Computed values

Task: estimate the HSEsol result for CaRhGeSi<sub>2</sub> in I4mm (remark: without LO-TO splitting).
Answer: highest-frequency Γ mode without LO–TO splitting 381 1/cm

Task: estimate the r2SCAN result for WGe2 in P6222 (on the lattice of CrGe2) (remark: without LO-TO splitting).
Answer: highest-frequency Γ mode without LO–TO splitting 296 1/cm

Q: What does MACE-MPA-0 (machine-learned potential) give for Ti3InN in Cmmm (remark: without LO-TO splitting)?
A: The highest-frequency Γ mode without LO–TO splitting is 526 1/cm.

Task: estimate the r2SCAN result for TaTiFe<sub>4</sub> in F-43m (remark: doubtful; without LO-TO splitting).
Answer: highest-frequency Γ mode without LO–TO splitting 415 1/cm

Q: What does PET-MAD-S 1.6 (machine-learned potential) give for Ba<sub>4</sub>H<sub>4</sub>At<sub>3</sub>I in I4mm (remark: without LO-TO splitting)?
A: The highest-frequency Γ mode without LO–TO splitting is 842 1/cm.

Task: estimate the PBEsol result for stannite Cu<sub>2</sub>ZnGeTe<sub>4</sub> (remark: without LO-TO splitting).
Answer: highest-frequency Γ mode without LO–TO splitting 221 1/cm

Q: What does PBEsol give for LiNbPtZn in F-43m (remark: without LO-TO splitting)?
A: The highest-frequency Γ mode without LO–TO splitting is 417 1/cm.

Task: estimate the PBEsol result for Na<sub>3</sub>AgTe in P6<sub>3</sub>/m (remark: without LO-TO splitting).
Answer: highest-frequency Γ mode without LO–TO splitting 265 1/cm

Task: estimate the PBEsol result for Cu<sub>2</sub>Te<sub>2</sub>Se in R-3m (remark: without LO-TO splitting).
Answer: highest-frequency Γ mode without LO–TO splitting 162 1/cm

Q: What does HSE06 give for GaSbO<sub>4</sub> (gallium antimonate) in F-43m (remark: without LO-TO splitting)?
A: The highest-frequency Γ mode without LO–TO splitting is 1033 1/cm.

Q: What does r2SCAN give for Cu<sub>2</sub>ZnSiS<sub>4</sub> (CZSiS) in Pc (uniaxially strained by -1% along [100]) (remark: without LO-TO splitting)?
A: The highest-frequency Γ mode without LO–TO splitting is 516 1/cm.

Q: What does PBEsol give for zircon-type hafnium(IV) silicate (uniaxially strained by -1% along [110]) (remark: without LO-TO splitting)?
A: The highest-frequency Γ mode without LO–TO splitting is 1009 1/cm.
In experiments on unstrained HfSiO4 (I41/amd), the highest zone-centre phonon is 1022 cm⁻¹ (powder, Raman spectroscopy).

Task: estimate the PET-MAD-S 1.6 (machine-learned potential) result for CsKPdCl<sub>4</sub> in Pmmm (remark: without LO-TO splitting).
Answer: highest-frequency Γ mode without LO–TO splitting 310 1/cm

Q: What does PET-OMat-S (machine-learned potential) give for La6SbPSe4 in C2/m (remark: without LO-TO splitting)?
A: The highest-frequency Γ mode without LO–TO splitting is 232 1/cm.

Q: What does PET-OMat-S (machine-learned potential) give for In3VO4 in Imm2 (remark: without LO-TO splitting)?
A: The highest-frequency Γ mode without LO–TO splitting is 778 1/cm.

Task: estimate the BEEF-vdW result for LiZrRhSn in F-43m (remark: without LO-TO splitting).
Answer: highest-frequency Γ mode without LO–TO splitting 413 1/cm

Q: What does HSE06 give for Na<sub>3</sub>HgF<sub>6</sub> in R3 (remark: without LO-TO splitting)?
A: The highest-frequency Γ mode without LO–TO splitting is 408 1/cm.

Task: estimate the HSE06 result for RhPt<sub>5</sub> in Cmmm (remark: without LO-TO splitting).
Answer: highest-frequency Γ mode without LO–TO splitting 202 1/cm

Task: estimate the PBEsol result for Na<sub>2</sub>H<sub>6</sub>GeO<sub>6</sub> in R-3 (remark: without LO-TO splitting).
Answer: highest-frequency Γ mode without LO–TO splitting 3188 1/cm

Task: estimate the PBEsol result for ZrPt2 in Immm (remark: without LO-TO splitting).
Answer: highest-frequency Γ mode without LO–TO splitting 168 1/cm

Task: estimate the PBEsol result for V<sub>2</sub>S<sub>3</sub> (divanadium trisulfide) in R-3c (at p = 2 GPa) (remark: without LO-TO splitting).
Answer: highest-frequency Γ mode without LO–TO splitting 452 1/cm

Q: What does r2SCAN give for GaSiSb in P-3m1 (remark: without LO-TO splitting)?
A: The highest-frequency Γ mode without LO–TO splitting is 415 1/cm.

Task: estimate the PBEsol result for Nb<sub>3</sub>FeRh<sub>2</sub> in P4/mmm (remark: without LO-TO splitting).
Answer: highest-frequency Γ mode without LO–TO splitting 223 1/cm

Task: estimate the r2SCAN result for ZnCd<sub>5</sub>S<sub>4</sub>Te<sub>2</sub> in P1 (remark: without LO-TO splitting).
Answer: highest-frequency Γ mode without LO–TO splitting 287 1/cm